When C2HfSi [P3m1, trigonal] is calculated with SevenNet-0 (machine-learned potential) (remark: without LO-TO splitting), the top zone-centre optical mode is 787 cm^-1.
When C2SiTi [P63mc, hexagonal] is calculated with DFT (PBEsol) (remark: without LO-TO splitting), the top zone-centre optical mode is 792 cm^-1.
We ran PET-OMat-S (machine-learned potential) on CuNi2Sn [Ama2, orthorhombic] (remark: without LO-TO splitting) and found that its top zone-centre optical mode is 242 cm^-1.
We ran PET-OMAD-S (machine-learned potential) on AlAsBiGa [R3m, rhombohedral] (remark: without LO-TO splitting) and found that its top zone-centre optical mode is 336 cm^-1.
We ran DFT-LDA on Se4SnTi [P2/m, monoclinic] (remark: without LO-TO splitting) and found that its top zone-centre optical mode is 280 cm^-1.
When Al4CuRu [R-3m, rhombohedral] is calculated with PET-OMat-S (machine-learned potential) (remark: without LO-TO splitting), the top zone-centre optical mode is 306 cm^-1.
When CaI6Mg2 [C2/m, monoclinic] is calculated with MACE-MPA-0+D3(BJ) (machine-learned potential) (remark: without LO-TO splitting), the top zone-centre optical mode is 254 cm^-1.
We ran PET-OMat-S (machine-learned potential) on InN3ScY [Imm2, orthorhombic] (remark: without LO-TO splitting) and found that its top zone-centre optical mode is 520 cm^-1.
When MgS5Zn4 [R3m, rhombohedral] is calculated with DFT (PBE) (remark: without LO-TO splitting), the top zone-centre optical mode is 384 cm^-1.
We ran EAM (force field) on AgAl3Cu4Pt2 [Cm, monoclinic] (remark: doubtful: it relaxed to a cell whose proportions differ from the given one's by over 8%; without LO-TO splitting) and found that its top zone-centre optical mode is 296 cm^-1.
When Al5Cu2Ni2Pt [P3m1, trigonal] is calculated with EAM (force field) (remark: without LO-TO splitting), the top zone-centre optical mode is 328 cm^-1.
We ran SevenNet-l3i5 (machine-learned potential) on AgCo [P-6m2, hexagonal] (remark: without LO-TO splitting) and found that its top zone-centre optical mode is 238 cm^-1.
When HfTiSi4 [F222] is calculated with MACE-MPA-0 (machine-learned potential) (remark: without LO-TO splitting), the top zone-centre optical mode is 334 cm^-1.
When SeTeZn2 [P3m1, trigonal] is calculated with Stillinger-Weber (force field) (remark: without LO-TO splitting), the top zone-centre optical mode is 314 cm^-1.
When Al2NP [R-3m, rhombohedral] is calculated with MACE-MPA-0 (machine-learned potential) (remark: without LO-TO splitting), the top zone-centre optical mode is 341 cm^-1.
We ran SevenNet-0 (machine-learned potential) on CdMg2O4Zn [R-3m, rhombohedral] (remark: without LO-TO splitting) and found that its top zone-centre optical mode is 546 cm^-1.
We ran EAM (force field) on CoFe2Ni [P4/mmm, tetragonal] (remark: without LO-TO splitting) and found that its top zone-centre optical mode is 278 cm^-1.
When FeNiB [Ima2] is calculated with PET-OMat-S (machine-learned potential) (remark: without LO-TO splitting), the top zone-centre optical mode is 504 cm^-1.
We ran DFT (PBEsol) on NbSi2Ti [Cmmm, orthorhombic] (remark: without LO-TO splitting) and found that its top zone-centre optical mode is 382 cm^-1.
When Hg4Se5Zn [R3m, rhombohedral] is calculated with PET-OMat-S (machine-learned potential) (remark: without LO-TO splitting), the top zone-centre optical mode is 200 cm^-1.
When HfMoN2O2 [C2/m, monoclinic] is calculated with DFT (PBEsol) (remark: without LO-TO splitting), the top zone-centre optical mode is 939 cm^-1.
We ran PET-OMat-S (machine-learned potential) on LiPSiZr [P4/nmm, tetragonal] (remark: without LO-TO splitting) and found that its top zone-centre optical mode is 498 cm^-1.
We ran DFT (PBE) on As3Hg2I [C2/c, monoclinic] (remark: without LO-TO splitting) and found that its top zone-centre optical mode is 247 cm^-1.
We ran PET-OMat-S+D3(BJ) (machine-learned potential) on ZrSnS4 [P2/m] (remark: without LO-TO splitting) and found that its top zone-centre optical mode is 333 cm^-1.
When GeBi2Te4 [R3m] is calculated with rVV10 (remark: without LO-TO splitting), the top zone-centre optical mode is 160 cm^-1. When GeBi2Te4 (R-3m) is measured, the highest zone-centre phonon is 159.8 cm⁻¹ (single crystal, 4 K, Raman scattering).
We ran PET-MAD-S 1.6 (machine-learned potential) on BaF4Sr [Pmn21, orthorhombic] (remark: without LO-TO splitting) and found that its top zone-centre optical mode is 359 cm^-1.
When As6Ga5In [P31m, trigonal] is calculated with DFT (PBEsol) (remark: without LO-TO splitting), the top zone-centre optical mode is 268 cm^-1.
When AsCaFe2P [I4mm, tetragonal] is calculated with DFT-LDA (remark: without LO-TO splitting), the top zone-centre optical mode is 433 cm^-1.
We ran DFT (PBEsol) on MoN2Nb [P-6m2, hexagonal] (remark: without LO-TO splitting) and found that its top zone-centre optical mode is 645 cm^-1.
We ran DFT (PBE) on GeMoSi [I4mm, tetragonal] (remark: without LO-TO splitting) and found that its top zone-centre optical mode is 352 cm^-1.
When Fe2Ni3 [C2/m, monoclinic] is calculated with EAM (force field) (remark: without LO-TO splitting), the top zone-centre optical mode is 444 cm^-1.
We ran SevenNet-0 (machine-learned potential) on CrNb2CN2 [Imm2] (remark: without LO-TO splitting) and found that its top zone-centre optical mode is 562 cm^-1.